Computed values

Within r²SCAN+D4, a cadmium dopant on a bismuth site (Cd_Bi) (site 1 of 3) in monoclinic Bi₃InSe₆ (P2₁/m, No. 11) (16.7% Cd) (remark: doubtful) is found to have a computed largest energy gap near the Fermi level of 0.453 eV. Measurements on Bi1.5In0.5Se3 (alloy, R-3m) find a band gap of 0.6 eV (film, optical).
A neutral gallium-on-phosphorus antisite defect (Ga_P) (site 7 of 7) in rhombohedral In₃Ga₄P₇ (R3m, No. 160) (42-atom cell) was studied in hybrid DFT (HSE06), where its computed HOMO-LUMO energy gap ΔEHL equals 0.000 eV.